DFT results

- lanthanum platinum arsenide (LaPtAs) (space group P6_3/mmc): DFT-r2SCAN a 4.376 angstrom, c-axis length 16.30 angstrom
- Cu5Se2O (space group P2_1/m), phosphorus on the selenium site, 1/8 substitution: DFT-PBEsol a 3.804 angstrom, cell length b 11.47 angstrom, c-axis length 6.079 angstrom, mean distance between the dopant and its 6 nearest neighbours 2.328 angstrom, atomic volume change ΔΩ/Ω0 -1.400 %
- TaSe2 (space group P-6m2), Y substituting for Ta (site 3 of 3), 25% Y: r2SCAN+D3(BJ) a 3.509 angstrom, c-axis length 26.14 angstrom, mean distance between the dopant and its 6 nearest neighbours 2.802 angstrom, atomic volume change ΔΩ/Ω0 5.303 %
- Zr-Nb-Zn compound ZrNbZn6 (space group P4/mmm), magnesium on the zinc site (next to 4 Nb and 8 Zn), 1/24 substitution: DFT-r2SCAN a 3.995 angstrom, c-axis length 7.903 angstrom, mean distance between the dopant and its 12 nearest neighbours 2.822 angstrom, atomic volume change ΔΩ/Ω0 0.960 %
- lanthanum platinum silicide (LaPtSi2) (space group C2/c): DFT-r2SCAN a 4.364 angstrom, cell length b 16.93 angstrom, c-axis length 4.262 angstrom
- RbI3 (space group Pnma), Na substituting for Rb, 1 in 8: DFT-r2SCAN a 10.82 angstrom, cell length b 6.706 angstrom, c-axis length 9.984 angstrom, mean distance between the dopant and its 10 nearest neighbours 3.862 angstrom, atomic volume change ΔΩ/Ω0 -1.043 %
- Sc-Zr-Sn compound ScZr3Sn2 (space group P-4m2): DFT-r2SCAN a 4.183 angstrom, c-axis length 7.911 angstrom
- Fe2Te3Se (space group Pm): DFT-HSE06 a 5.116 angstrom, cell length b 3.834 angstrom, c-axis length 6.152 angstrom
- Mg-Pd-In compound Mg2Pd2In3 (space group C2/m): DFT-r2SCAN a 9.721 angstrom, cell length b 4.354 angstrom, c-axis length 7.111 angstrom, theoretical density 7.082 g/cc, average nearest-neighbor distance 2.732 angstrom, cell angle beta (conventional cell) 109.3 deg
- Sn8Ge2S9Se (space group P1): DFT-PBEsol a 4.011 angstrom, cell length b 7.004 angstrom, c-axis length 16.58 angstrom
- gamma-TeO2 (space group P212121): DFT-HSE06 a 4.489 angstrom, cell length b 4.938 angstrom, c-axis length 8.905 angstrom; vs lab value: a = 4.351, b = 4.898, c = 8.576 Å (diffraction, on the paper's own axes)
- Fe-Co-Pd-Ni compound Fe3CoPdNi3 (space group Pmm2): DFT-r2SCAN a 3.520 angstrom, cell length b 3.643 angstrom, c-axis length 7.302 angstrom, theoretical density 9.028 g/cc, average nearest-neighbor distance 2.494 angstrom, average nearest-neighbor distance around Pd (CN = 12) 2.576 angstrom